crystal, space group, case, lab value, theory, volume [Å³/atom]
tetragonal ordered Zn0.2Hg0.8Se, I-4m2, -, -, Stillinger-Weber (force field), 27
rhombohedral ordered AlAs0.6Sb0.4, R3m, -, -, HISS, 25
tetragonal Li3NbO4 (lithium orthoniobate), I4/mmm, -, "Li3NbO4 (C2/m): volume 9.48 Å³/atom (300 K, diffraction)", hybrid DFT (HSE06), 9
ScInGaAl, Pmmm, -, -, DFT (PBEsol), 18
tetragonal EuAgSeF, P4/nmm, +2% uniaxial strain parallel to [110], "unstrained EuAgSeF (P4/nmm): volume 19.89 Å³/atom (293 K, diffraction)", hybrid DFT (HSE06), 20
Sr3Y4O9, R3, -, -, DFT (PBEsol), 16
rhombohedral ordered Hg0.4Zn0.6Se0.8Te0.2, R3m, at 6 GPa, -, r2SCAN+D3(BJ), 24
rhombohedral KLaTe2, R-3m, -, volume 38.36 Å³/atom (diffraction), optB88-vdW, 39
rhombohedral CaAu4P2, R-3m, -, -, MACE-MPA-0 (machine-learned potential), 19
Sc2Zn, Cmcm, -, -, DFT (r2SCAN), 20
tetragonal yttrium niobate, I4_1/a, +1.5% uniaxial strain parallel to [001], unstrained YNbO4 (C2/c): volume 12.22 Å³/atom (diffraction), r2SCAN+D3(BJ), 12
NbPt3, Pm-3m, +0.5% biaxial strain in the (001) plane, unstrained NbPt3 (P21/m): volume 15.35 Å³/atom (diffraction), r2SCAN+SOC, 16
orthorhombic RhB2, Pmmn, -, -, DFT-LDA, 9
Cs3LaSc2S6, Cm, -, -, DFT-LDA, 26
rhombohedral BaCN2 (barium cyanamide), R-3m, -, -, DFT-LDA, 19
orthorhombic ordered In0.75Al0.25As0.5Sb0.5, Cmm2, -1% uniaxial strain parallel to [010], -, hybrid DFT (HSE06), 30
tetragonal HfIr, P4/mmm, -, -, PET-MAD-S 1.6 (machine-learned potential), 17
hexagonal Hf2InN, P6_3/mmc, -, -, optB88-vdW, 17
RbLi2TeF, P4/mmm, -, -, WC, 23
monoclinic Mg4CuAg3Al4, P2/m, -, -, DFT (r2SCAN), 17
PdSe2, P21/c, -1% biaxial strain in the (001) plane, unstrained PdSe2 (Pbca): volume 21.20 Å³/atom (diffraction), rVV10, 23
ScSbO4, Cmmm, -, -, DFT (r2SCAN), 12
monoclinic ordered Li2Te0.5Se0.5S2, C2/m, -, -, DFT (r2SCAN), 19
orthorhombic Ru2CuAl3, Cmmm, -, -, DFT (r2SCAN), 13
TaMo2CN2, Cm, -, -, DFT (PBEsol), 10
monoclinic RuSi (ruthenium monosilicide), P2_1/c, -, -, r2SCAN+SOC, 13
BaMg3La2, P4/mmm, -4.5% uniaxial strain along [110], -, hybrid DFT (HSE06), 34
monoclinic MgHg2S3, Cc, +2.4% uniaxial strain parallel to [010], -, DFT (r2SCAN), 25
rhombohedral NaRhF6, R-3, -2.4% equibiaxial strain in (0001), -, DFT (r2SCAN), 14
Sr2N2Cl, C2/c, -1% biaxial strain in the (001) plane, -, hybrid DFT (HSE06), 20
orthorhombic Pb3CdTe2S2, Pmmm, -, -, AM05, 29
orthorhombic ordered Pd3In1.5Ga0.5Hf, Cmmm, -, -, r2SCAN+SOC, 17